Calculated properties

With r2SCAN+rVV10 shifted to the HSE06 gap, we obtain for C4H2Cl2O3 (space group P-1) a refractive index at long wavelengths of 1.73, an electronic permittivity of 2.99, a refractive index at 589 nm of 1.76, a birefringence at long wavelengths of 0.109, a birefringence at 589 nm of 0.126 and a Abbe number of 28.
Calculations on SnGeVO6 (space group P42nm) with r2SCAN+U shifted to the HSE06 gap yield a refractive index at long wavelengths of 2.15, an electronic permittivity of 4.62, a refractive index at 589 nm of 2.22, a birefringence at long wavelengths of 0.096, a birefringence at 589 nm of 0.100 and a Abbe number of 21.
With r2SCAN+rVV10 shifted to the HSE06 gap, we obtain for La6TcBr10 (space group P-1, triclinic) a refractive index at long wavelengths of 2.56, an electronic permittivity of 6.55, a refractive index at 589 nm of 2.49, a birefringence at long wavelengths of 0.141, a birefringence at 589 nm of 0.359 and an onset of direct absorption at 1 per μm of 0.94 eV.
With r2SCAN+rVV10 shifted to the HSE06 gap, we obtain for Cs3HoEr2Te6 (space group C2/m) a refractive index at long wavelengths of 2.47, an electronic permittivity of 6.10, a refractive index at 589 nm of 2.74, a birefringence at long wavelengths of 0.102, a birefringence at 589 nm of 0.187 and an onset of direct absorption at 1 per μm of 2.86 eV.
Calculations on RbTbP4O12 (space group P21/c, monoclinic) with r2SCAN shifted to the HSE06 gap yield a refractive index at long wavelengths of 1.61, an electronic permittivity of 2.59, a refractive index at 589 nm of 1.62, a birefringence at long wavelengths of 0.009, a birefringence at 589 nm of 0.010 and a Abbe number of 80.
With r2SCAN shifted to the HSE06 gap, we obtain for SrCaCuO2Cl2 (space group I4mm, tetragonal) a refractive index at long wavelengths of 1.96, an electronic permittivity of 3.83, a refractive index at 589 nm of 2.04, a birefringence at long wavelengths of 0.241, a birefringence at 589 nm of 0.326 and a Abbe number of 14.
Calculations on ZrV(PO4)2 (space group C2/m, monoclinic) with r2SCAN+U shifted to the HSE06 gap yield a refractive index at long wavelengths of 1.83, an electronic permittivity of 3.33, a refractive index at 589 nm of 1.89, a birefringence at long wavelengths of 0.144, a birefringence at 589 nm of 0.227 and an onset of direct absorption at 1 per μm of 2.72 eV.
With r2SCAN shifted to the HSE06 gap+SOC, we obtain for BiSbOS2 (space group P4/nmm, tetragonal) a refractive index at long wavelengths of 5.35, an electronic permittivity of 28.6, a birefringence at long wavelengths of 3.139, a birefringence at 589 nm of 0.750, an onset of direct absorption at 1 per μm of 0.35 eV and a calculated onset above band gap of 0.00 eV.
With r2SCAN shifted to the HSE06 gap, we obtain for Zn2Se3O8 (space group C2/c) a refractive index at long wavelengths of 1.87, an electronic permittivity of 3.51, a refractive index at 589 nm of 1.91, a birefringence at long wavelengths of 0.174, a birefringence at 589 nm of 0.196 and a Abbe number of 33.
With r2SCAN+rVV10 shifted to the HSE06 gap, we obtain for C10H6Cu2N4 (space group C2/c, monoclinic) a refractive index at long wavelengths of 1.95, an electronic permittivity of 3.78, a refractive index at 589 nm of 2.05, a birefringence at long wavelengths of 0.452, a birefringence at 589 nm of 0.567 and a Abbe number of 9.6.
Calculations on Li4BiRhO6 (space group C2, monoclinic) with r2SCAN shifted to the HSE06 gap yield a refractive index at long wavelengths of 2.33, an electronic permittivity of 5.44, a refractive index at 589 nm of 2.63, a birefringence at long wavelengths of 0.376, a birefringence at 589 nm of 0.681 and an onset of direct absorption at 1 per μm of 2.51 eV.
Calculations on Cs2NiTe2 (space group Immm, orthorhombic) with r2SCAN+rVV10 shifted to the HSE06 gap yield a refractive index at long wavelengths of 2.39, an electronic permittivity of 5.73, a refractive index at 589 nm of 2.66, a birefringence at long wavelengths of 0.590, a birefringence at 589 nm of 0.919 and an onset of direct absorption at 1 per μm of 2.48 eV.
Calculations on Cu2CoSeO6 (space group P-1, triclinic) with r2SCAN+U shifted to the HSE06 gap yield a refractive index at long wavelengths of 2.45, an electronic permittivity of 6.02, a refractive index at 589 nm of 3.21, a birefringence at long wavelengths of 0.261, a birefringence at 589 nm of 0.517 and an onset of direct absorption at 1 per μm of 2.06 eV.
With r2SCAN shifted to the HSE06 gap, we obtain for Cs2RbPO4 (space group Imm2, orthorhombic) a refractive index at long wavelengths of 1.62, an electronic permittivity of 2.62, a refractive index at 589 nm of 1.63, a birefringence at long wavelengths of 0.012, a birefringence at 589 nm of 0.014 and a Abbe number of 57.
With r2SCAN shifted to the HSE06 gap, we obtain for Li2LaNpO2Se2 (space group P4mm, tetragonal) a refractive index at long wavelengths of 2.28, an electronic permittivity of 5.22, a refractive index at 589 nm of 2.42, a birefringence at long wavelengths of 0.035, a birefringence at 589 nm of 0.002 and an onset of direct absorption at 1 per μm of 2.51 eV.
With r2SCAN+rVV10 shifted to the HSE06 gap, we obtain for C10H10N4O (space group P-1, triclinic) a refractive index at long wavelengths of 1.86, an electronic permittivity of 3.46, a refractive index at 589 nm of 1.93, a birefringence at long wavelengths of 0.565, a birefringence at 589 nm of 0.662 and a Abbe number of 16.
With r2SCAN+rVV10 shifted to the HSE06 gap, we obtain for Pb2HgCrO6 (space group P-1) a refractive index at long wavelengths of 2.30, an electronic permittivity of 5.27, a refractive index at 589 nm of 2.44, a birefringence at long wavelengths of 0.167, a birefringence at 589 nm of 0.226 and a Abbe number of 9.5.
Calculations on KBa4As3O (space group I4/mcm, tetragonal) with r2SCAN+rVV10 shifted to the HSE06 gap yield a refractive index at long wavelengths of 2.57, an electronic permittivity of 6.61, a refractive index at 589 nm of 2.95, a birefringence at long wavelengths of 0.033, a birefringence at 589 nm of 0.063 and an onset of direct absorption at 1 per μm of 2.10 eV.
With r2SCAN+U shifted to the HSE06 gap, we obtain for PbCdCoO4 (space group Imma, orthorhombic) a refractive index at long wavelengths of 2.26, an electronic permittivity of 5.12, a refractive index at 589 nm of 2.47, a birefringence at long wavelengths of 0.129, a birefringence at 589 nm of 0.116 and an onset of direct absorption at 1 per μm of 1.48 eV.
Calculations on K3Sm2DyS6 (space group C2/m, monoclinic) with r2SCAN+rVV10 shifted to the HSE06 gap yield a refractive index at long wavelengths of 2.17, an electronic permittivity of 4.70, a refractive index at 589 nm of 2.27, a birefringence at long wavelengths of 0.112, a birefringence at 589 nm of 0.141 and a Abbe number of 15.
Calculations on C6H10N8O8Zn3 (space group P21/c, monoclinic) with r2SCAN+rVV10 shifted to the HSE06 gap yield a refractive index at long wavelengths of 1.64, an electronic permittivity of 2.68, a refractive index at 589 nm of 1.65, a birefringence at long wavelengths of 0.209, a birefringence at 589 nm of 0.219 and a Abbe number of 54.
With r2SCAN shifted to the HSE06 gap, we obtain for MnAl2SeS3 (space group P1, triclinic) a refractive index at long wavelengths of 2.18, an electronic permittivity of 4.75, a refractive index at 589 nm of 2.26, a birefringence at long wavelengths of 0.025, a birefringence at 589 nm of 0.028 and a Abbe number of 21.
Calculations on K2BiNpO6 (space group Fm-3m, cubic) with r2SCAN shifted to the HSE06 gap+SOC yield a refractive index at long wavelengths of 2.35, an electronic permittivity of 5.53, a refractive index at 589 nm of 2.57, an onset of direct absorption at 1 per μm of 2.70 eV, a calculated onset above band gap of 0.75 eV and an onset of direct absorption at 10 per μm of 2.89 eV.
With r2SCAN shifted to the HSE06 gap, we obtain for CuMg2F6 (space group P42/mnm, tetragonal) a refractive index at long wavelengths of 1.41, an electronic permittivity of 2.00, a refractive index at 589 nm of 1.42, a birefringence at long wavelengths of 0.002, a birefringence at 589 nm of 0.002 and a Abbe number of 100.
Calculations on sillenite bismuth silicon oxide with r2SCAN shifted to the HSE06 gap+SOC yield a refractive index at long wavelengths of 2.30, an electronic permittivity of 5.29, a refractive index at 589 nm of 2.40, a Abbe number of 17, an onset of direct absorption at 1 per μm of 3.58 eV and a calculated onset above band gap of 0.17 eV. Experiment gives it a refractive index of 2.54 (single crystal, at 633 nm) and an electronic permittivity of 5.7 (long-wavelength limit of the refractive index squared).
With r2SCAN+rVV10 shifted to the HSE06 gap, we obtain for C11H16O6 (space group P21, monoclinic) a refractive index at long wavelengths of 1.57, an electronic permittivity of 2.46, a refractive index at 589 nm of 1.58, a birefringence at long wavelengths of 0.086, a birefringence at 589 nm of 0.095 and a Abbe number of 55.
Calculations on Al(OH)2Br·2H2O (space group C2/c) with r2SCAN+rVV10 shifted to the HSE06 gap yield a refractive index at long wavelengths of 1.57, an electronic permittivity of 2.46, a refractive index at 589 nm of 1.58, a birefringence at long wavelengths of 0.048, a birefringence at 589 nm of 0.050 and a Abbe number of 52.
With r2SCAN shifted to the HSE06 gap, we obtain for ordered Hg0.75Cd0.25F2 (space group Pm-3m, cubic) a refractive index at long wavelengths of 1.72, an electronic permittivity of 2.98, a refractive index at 589 nm of 1.75, a Abbe number of 33, an onset of direct absorption at 1 per μm of 4.00 eV and a calculated onset above band gap of 0.70 eV.
Calculations on K2CeNpTe4 (space group P2/m, monoclinic) with r2SCAN+rVV10 shifted to the HSE06 gap yield a refractive index at long wavelengths of 2.41, an electronic permittivity of 5.82, a refractive index at 589 nm of 2.69, a birefringence at long wavelengths of 0.212, a birefringence at 589 nm of 0.402 and an onset of direct absorption at 1 per μm of 2.29 eV.
Calculations on Y2Mo3O12 (space group Pba2) with r2SCAN shifted to the HSE06 gap yield a refractive index at long wavelengths of 1.91, an electronic permittivity of 3.65, a refractive index at 589 nm of 1.96, a birefringence at long wavelengths of 0.032, a birefringence at 589 nm of 0.035 and a Abbe number of 29. Experiment gives Y2Mo3O12 (phase not stated) a refractive index of 2.031 (at 589 nm).
Calculations on Rb2KCeF6 (space group P21/c, monoclinic) with r2SCAN+U shifted to the HSE06 gap yield a refractive index at long wavelengths of 1.43, an electronic permittivity of 2.04, a refractive index at 589 nm of 1.44, a birefringence at long wavelengths of 0.004, a birefringence at 589 nm of 0.004 and a Abbe number of 82.
With r2SCAN shifted to the HSE06 gap, we obtain for TlCuIF2 (space group P21/m, monoclinic) a refractive index at long wavelengths of 2.31, an electronic permittivity of 5.33, a refractive index at 589 nm of 3.15, a birefringence at long wavelengths of 0.305, a birefringence at 589 nm of 1.135 and an onset of direct absorption at 1 per μm of 1.95 eV.